Computed values

Compound, Symmetry, Case, Theory, Remark, Result, measured
monoclinic K2Li2PtO4, C2/m, -, r²SCAN, -, formation enthalpy -1.5 eV/atom, -
orthorhombic Ti2MoAl2, Amm2, -, GGA-PBEsol, -, lowest Γ-point phonon frequency excluding acoustic modes (imaginary reported as negative) -120.0 cm-1, -
trigonal Mo2SSe2Te, P3m1, with the lattice vectors of Hf2SSe2Te, PBEsol+SOC, -, density of states N(E) averaged over approximately E_F ± 0.2 eV 0.917 states/eV per atom; largest single-site spin moment (m_max) 0.001 μB, -
orthorhombic B5PAs2Sb2, Imm2, -, r²SCAN, without LO-TO splitting, ω_max(Γ) 725 cm-1, -
cubic Cs2KMoBr6, Fm-3m, -, HSE, -, unit cell dimension a 11.49 Å; mass per unit volume 3.852 g cm⁻³; nearest-neighbor distance averaged over all atoms 2.948 Å; average distance between each Br atom and its closest neighbour 2.598 Å, -
monoclinic ordered W0.375Mo0.625, C2, -, PET-OMAD-S (machine-learned potential), -, Hill-averaged shear modulus G_H 103.3 GPa; E_Hill 275.2 GPa; VRH Poisson's ratio 0.333; v_L (polycrystal) 5.455 km/s; transverse sound velocity v_t of the polycrystalline aggregate 2.732 km/s; Debye temperature from elastic constants 366.2 K, -
cubic Ba2GaSbO6, Fm-3m, -, MACE-MPA-0+D3(BJ) (machine-learned potential), -, formation enthalpy -2.4 eV/atom, -
tetragonal K2Li2SeTe, P4mm, -2.4% uniaxial strain parallel to [110], r²SCAN, -, ε_s 8, -
cubic NaYOsH6, F-43m, at a pressure of 8 GPa, HSE, -, theoretical E_g^dir 4.309 eV, -
ScTiPtGa, P4mm, -, GGA-PBEsol, -, lowest Γ-point phonon frequency excluding acoustic modes (imaginary reported as negative) 99.02 cm-1; e-ph resistivity at 300 K (I ∥ ab) 53.70 μΩ·cm; phonon-limited resistivity along the c axis at 300 K 29.75 μΩ·cm; electron-phonon coupling constant λ 0.400; electron mean free path λ (300 K) 3.468 nm, -
tetragonal Ba2Sr2Mg4SiGe3, I4mm, -, GGA-PBEsol, -, bulk modulus K 40 GPa, -
rhombohedral In4GaAs3Sb2, R3m, "(11-20) in-plane biaxial strain of +1.5%, no out-of-plane cell relaxation", SOGGA, -, lowest Γ-point phonon frequency excluding acoustic modes (imaginary reported as negative) 26.65 cm-1, -
orthorhombic ZrTi2Co6Sn3, Immm, -, GGA-PBEsol, -, density of states N(E) averaged over approximately E_F ± 0.4 eV 0.530 states/eV per atom; spin polarisation in the vicinity of the Fermi level -0.14 %; Hill-averaged shear modulus G_H 83.08 GPa; E_Hill 216.1 GPa; Γ-point frequency of the computational cell's topmost phonon branch 256.1 cm-1; largest single-site spin moment (m_max) 1.048 μB, -
monoclinic divanadium pentoxide, C2/m, -, GGA-PBEsol, -, average V-site bond length (5 nearest neighbors) 1.825 Å, -
rutile MoO2, P42/mnm, +3.6% shear strain between [110] and [001], optB88-vdW, -, density of states N(E) averaged over approximately E_F ± 0.2 eV 0.438 states/eV per atom; spin polarisation in the vicinity of the Fermi level 36.28 %; largest single-site spin moment (m_max) 1.802 μB, -
rhombohedral MnAlH6, R-3, -, PET-OMat-S (machine-learned potential), -, elastic stiffness coefficient c44 37.20 GPa; VRH Poisson's ratio 0.002; v_L (polycrystal) 5.125 km/s; transverse sound velocity v_t of the polycrystalline aggregate 3.621 km/s; Debye temperature from elastic constants 584.1 K, -
SnTiS2Se2, P3m1, -, optB88-vdW, doubtful: it includes the strain energy of another functional's geometry, formation enthalpy -0.8 eV/atom, -
orthorhombic AlAuOSe, Cmme, -, GGA-PBEsol, -, lowest Γ-point phonon frequency excluding acoustic modes (imaginary reported as negative) -140.4 cm-1, -
tetragonal Ba2CoAuN, P4/mmm, at a pressure of 3 GPa, LDA, -, average volume per atom 21 Å3/atom, -
cubic La3Cd, Pm-3m, -, GGA-PBEsol, -, mass per unit volume 7.199 g cm⁻³; nearest-neighbor distance averaged over all atoms 3.507 Å; unit cell dimension a 4.960 Å; average Cd-site bond length (12 nearest neighbors) 3.507 Å, -
H3OI, R3m, -, r2SCAN+D3(BJ), -, average volume per atom 16 Å3/atom, -
monoclinic Ru2RhNi, P2/m, -, MS-PBEl, doubtful: it includes the strain energy of another functional's geometry, formation enthalpy 0.2 eV/atom, -
monoclinic Sr2SiGeO6, P21, -, GGA-PBEsol, -, mass per unit volume 4.280 g cm⁻³; unit cell dimension a 4.368 Å; length of lattice vector b 12.17 Å; c-axis lattice parameter 5.428 Å; lattice angle β of the conventional cell 90.34 deg; avg. 1NN shell distance (Sr site) 2.675 Å, -
monoclinic MgRuPb2O6, C2/m, -, HSE, -, theoretical band gap 0.0 eV, -
tetragonal FePd2Cu, P4/mmm, -, MACE-MPA-0 (machine-learned potential), -, lowest Γ-point phonon frequency excluding acoustic modes (imaginary reported as negative) 103.0 cm-1, -
La6Pb3O2, I4/mmm, on the lattice of La6Sn3O2, MACE-MPA-0 (machine-learned potential), without LO-TO splitting, ω_max(Γ) 233 cm-1, -
monoclinic AlIn3P2Sb2, Cm, -, r2SCAN+SOC, -, formation enthalpy -0.3 eV/atom, -
tetragonal elemental rhodium, I4/mmm, -, TPSS, -, average volume per atom 14 Å3/atom, Rh (Fm-3m): volume = 13.75 Å³/atom (diffraction)
MgAlNS, P4/mmm, -, r²SCAN, -, mass per unit volume 3.191 g cm⁻³; nearest-neighbor distance averaged over all atoms 2.317 Å; unit cell dimension a 3.277 Å; c-axis lattice parameter 4.718 Å; average Al-site bond length (6 nearest neighbors) 2.331 Å, -
Sn3SeS5, P3m1, "+1.5% biaxial strain in the (0001) plane, other dimensions held", evGW0@r2SCAN, -, theoretical E_g^dir 2.279 eV, -
monoclinic Cs3Ag2AuCl6, C2/m, -, GGA-PBEsol, without LO-TO splitting, ω_max(Γ) 348 cm-1, -
trigonal Zn8S3SeTe4, P3m1, -, GGA-PBEsol, -, formation enthalpy -0.5 eV/atom, -